Computed values

LaCu2BS4 (P3121) by HSE06 → calculated band gap 2.27 eV
CaAl2Sb2 (R-3m) by HSE06 → calculated band gap 0.33 eV
ScZrSb2 (No. 51) by r2SCAN+rVV10 → calculated band gap 0.00 eV
Be5PoTe4 (R3m) by r2SCAN+rVV10 → calculated band gap 1.97 eV
Li2CrF4 (No. 12) by r2SCAN+U → calculated band gap 3.11 eV
Rb2Ba4Sn7Sb2O24 (P-1) by r2SCAN → calculated band gap 2.77 eV
Y2Sc4SiS5 (No. 65) by r2SCAN → calculated band gap 0.00 eV
Cu3AgP8 (No. 14) by HSE06 → calculated band gap 1.27 eV
Tl4TiSnO6 (No. 31) by r2SCAN+U → calculated band gap 1.84 eV
orthorhombic perovskite strontium hafnate (No. 62) by HSE06 → calculated band gap 5.85 eV [experiment: SrHfO3 (Pnma): band gap = 6.1 eV (film, spectroscopic ellipsometry)]
GeSi2N4 (No. 9) by HSE06 → calculated band gap 5.38 eV
Ta4WSb3As (Cm) by r2SCAN+rVV10 → calculated band gap 0.00 eV
Be2B2O5 (No. 44) by HSE06 → calculated band gap 7.70 eV
SrBe(CN2)2 (No. 62) by DD-r2SCANH with spin-orbit coupling → calculated band gap 6.31 eV
chalcopyrite ZnSiSb2 by r2SCANh → calculated band gap 1.25 eV
BeGa2GeN4 (Pmn21) by HSE06 → calculated band gap 4.05 eV
SnSb2Se (R3m) by HSE06+D3 → calculated band gap 0.00 eV
CuGa4As3Se2 (No. 119) by HSE06 → calculated band gap 0.96 eV
NaSc(SeO3)2 (P-3) by r2SCAN+rVV10 → calculated band gap 4.39 eV [experiment: NaSc(SeO3)2 (Pnma): optical gap = 5.5 eV (298 K, UV-vis diffuse reflectance)]
WCoSn (No. 216) by r2SCAN → calculated band gap 0.00 eV
MgZn4Te5 (No. 156) by G0W0 with spin-orbit coupling → calculated band gap 2.36 eV
SbAsS3 (No. 36) by HSE06 → calculated band gap 0.71 eV [experiment: SbAsS3 (amorphous): optical gap = 1.87 eV (film, 298 K, indirect allowed Tauc fit, after 532 nm laser illumination, optical transmission)]
calcite-type scandium borate by HSE06 → calculated band gap 6.34 eV
LiCu3Ge2O6 (R-3c) by HSE06 → calculated band gap 2.51 eV
CsTaO3 (cesium tantalate) (No. 12) by HSE06 → calculated band gap 5.05 eV
RbNa2As (No. 225) by HSE06 → calculated band gap 1.24 eV
Na3AgAu2Se3 (No. 12) by DD-r2SCANH with spin-orbit coupling → calculated band gap 3.34 eV
K2Na2BeP2 (R-3m) by HSE06 → calculated band gap 1.61 eV
MoTeO6 (No. 148) by HSE06 → calculated band gap 2.96 eV
PbPtSe3 (No. 11) by HSE06 → calculated band gap 0.00 eV
KTlSe (No. 31) by DD-r2SCANH with spin-orbit coupling → calculated band gap 1.82 eV
CdSiAs2 (Pna21) by HSEsol → calculated band gap 1.66 eV [experiment: CdSiAs2 (chalcopyrite, I-42d): band gap = 1.55 eV (at Γ)]